Calculations on Ra2CmF8 (space group C2/m) with DFT (r2SCAN) yield a separation of the two highest valence bands in the VBM spin channel of 0.09 eV and a depth of the opposite-spin valence-band top below the VBM of 0.33 eV.

With DFT (r2SCAN), we obtain for BaRhN (space group P4_2/mmc) a formation energy per atom of -0.58 eV per atom.

With r2SCAN+U, we obtain for PbVF6 (space group P-1) a me* at 17° from [011] of 8.4 m₀, a me* at 25° from [110] of 11 m₀ and an electron effective mass at 21° from the normal to the bc plane of 21 m₀.

Calculations on CmCr2B6 (space group Immm) with DFT (r2SCAN) yield a V/N of 9.2 Å³/atom.

Calculations on V2Cr3Ge (space group P63/mmc) with DFT (r2SCAN) yield a V 3d projected DOS at the Fermi level (states/eV per V atom) of 0.53, a Cr 3d projected DOS at the Fermi level (states/eV per Cr atom) of 0.30, a Ge 4s projected DOS at the Fermi level (states/eV per Ge atom) of 0.013 and a Ge 4p projected DOS at the Fermi level (states/eV per Ge atom) of 0.13.

Calculations on SrCa2PdPt8 (space group R-3m) with DFT (r2SCAN) yield a DOS at the Fermi level (SOC included) of 0.60 per eV per atom.

Calculations on η2-CuAl (space group C2/m) with DFT (r2SCAN) yield a shear modulus G of 78.8 GPa, an elastic modulus of 196 GPa, a Poisson coefficient of 0.24, a mass density of 5.49 g/cm³, a bulk modulus of 126 GPa and an A^U of 0.13. In the lab, it shows a Young's modulus of 155 GPa and a density of 5.31 g/cm³ (η).

Calculations on NaTlI2 (space group R-3m) with r2SCAN+rVV10 yield a density of states effective mass for electrons of 1.2 m₀, an effective DOS Nc (T = 300 K) of 3.3e+19 cm⁻³, an energy separation between the two lowest conduction bands of 1.34 eV, a mh of 0.65 m₀, a valence-band density-of-states effective mass of 0.73 m₀ and a NV (300 K) of 1.6e+19 cm⁻³.

Calculations on SrNiGe2 (space group Cmcm) with DFT (r2SCAN) yield a density of states at the Fermi energy of 0.51 per eV per atom.

Calculations on SmBi2O4Cl (space group P4/mmm) with hybrid DFT (HSE06) (remark: 4f levels left out) yield a calculated smallest valence-to-conduction band separation at the same k-point of 2.73 eV, a calculated band gap with SOC of 2.16 eV and a calculated Eg^dir (with SOC) of 2.59 eV.

Calculations on La2FePtSi4 (space group Amm2) with DFT (r2SCAN) yield a density of states at the Fermi energy of 0.62 per eV per atom.

With DFT (r2SCAN), we obtain for MoPd5Zn4 (space group P4/mmm) a V/N of 14.1 Å³/atom.

Calculations on BaSrTiSe4 (space group P2_1/m) with r2SCAN+rVV10 shifted to the HSE06 gap yield an index of refraction at 589 nm for light polarized 19° from the c-axis of 2.63, a refractive index at 589 nm for light polarized at 37° to a of 2.67 and a refractive index along the b axis at 589 nm of 2.70.

With DFT (r2SCAN), we obtain for Ni3RhSi4 (space group Pm) a density of states at the Fermi energy of 0.24 per eV per atom.

Calculations on CaYPd5As2 (space group P4/mmm) with DFT (r2SCAN) yield an unscreened plasma energy of the conduction electrons of 3.36 eV, a minimum Drude plasma frequency over polarization directions of 2.83 eV, a lowest plasmon energy of 11.61 eV, a −ε′/ε″ (633 nm) of 0.30, an opaque-surface solar absorptance α_sol of 41 % and a visible light transmittance of a 10 nm film of 28 %.

With DFT (r2SCAN), we obtain for Fr3Os2O8 (space group R-3m) a first-neighbor distance r(Os–O) of 1.76 angstrom and a first-neighbor distance r(Fr–O) of 3.12 angstrom.